Within HSE06, orthorhombic Al3GaW4Zr4 in #38 is found to have a theoretical band gap of 0.0 eV. Within r²SCAN, rhombohedral C3NV6 in #146 (on the lattice of Ta6C3N) is found to have a theoretical band gap of 0.0 eV. orthorhombic Mg2O4Zr in #55 was studied in SCAN0, where its theoretical band gap equals 6.7 eV. orthorhombic HfSSe in #31 was studied in HSE06+D3(BJ), where its theoretical band gap equals 1.5 eV. Within r²SCAN, tetragonal C3Si2Ta in #119 is found to have a theoretical band gap of 0.0 eV. cubic GaHfMgRh in #216 was studied in r2SCAN-L, where its theoretical band gap equals 0.0 eV. Within HSE06+D3(BJ), monoclinic P2Se in #11 (-0.75% biaxial strain in the (001) plane) is found to have a theoretical band gap of 0.5 eV. Within LDA, orthorhombic Ge8Pb3Sn in #25 (at 1 GPa) is found to have a theoretical band gap of 0.0 eV. cubic Ag4InY in #216 was studied in r²SCAN, where its theoretical band gap equals 0.0 eV. Within PBEsol, trigonal CaHg2S4Zn in #156 is found to have a theoretical band gap of 0.4 eV. MoW in Amm2 was studied in r²SCAN, where its theoretical band gap equals 0.0 eV. Within TM, zinc-blende Sn0.5Ge0.5 (at 0.5 GPa) is found to have a theoretical band gap of 0.0 eV. Within optB86b-vdW, monoclinic S2Sb in #12 (+1% biaxial strain in the (001) plane) is found to have a theoretical band gap of 0.7 eV. monoclinic CN2TiW2 in #8 was studied in PBEsol, where its theoretical band gap equals 0.0 eV. SnGe2Si7 in R3m was studied in MS-B86bl, where its theoretical band gap equals 0.2 eV. Within r2SCAN+D3(BJ), monoclinic Br2GeI in #12 is found to have a theoretical band gap of 2.5 eV. monoclinic bismuth(III) telluride in #11 was studied in CAM-B3LYP, where its theoretical band gap equals 3.5 eV. As measured, Bi2Te3 (phase not stated) has a band gap of 0.15 eV (approximate value). Within M06-SX, cubic AuInLiY in #216 is found to have a theoretical band gap of 0.1 eV. trigonal nickel diselenide in #164 (+2.4% biaxial strain in the (0001) plane) was studied in LDA, where its theoretical band gap equals 0.0 eV. Within GW (G₀W₀@HSE06), InGa2AlAs4 in Pmm2 is found to have a theoretical band gap of 1.6 eV. Within HSE06, hexagonal BPt2 in #194 (+1.5% biaxial strain in the (0001) plane) is found to have a theoretical band gap of 0.0 eV. cubic AgTiZn2 in #225 was studied in WC, where its theoretical band gap equals 0.0 eV. Within r²SCAN, tetragonal CGeSi2 in #122 (-1.5% biaxial strain in the (001) plane) is found to have a theoretical band gap of 0.9 eV. Within HSE06, rhombohedral magnesium germanium nitride in #160 (+3% biaxial strain in the (10-10) plane) is found to have a theoretical band gap of 1.2 eV. Experiment gives MgGeN2 (Pna21) a band gap of 4.28 eV (film, optical transmittance).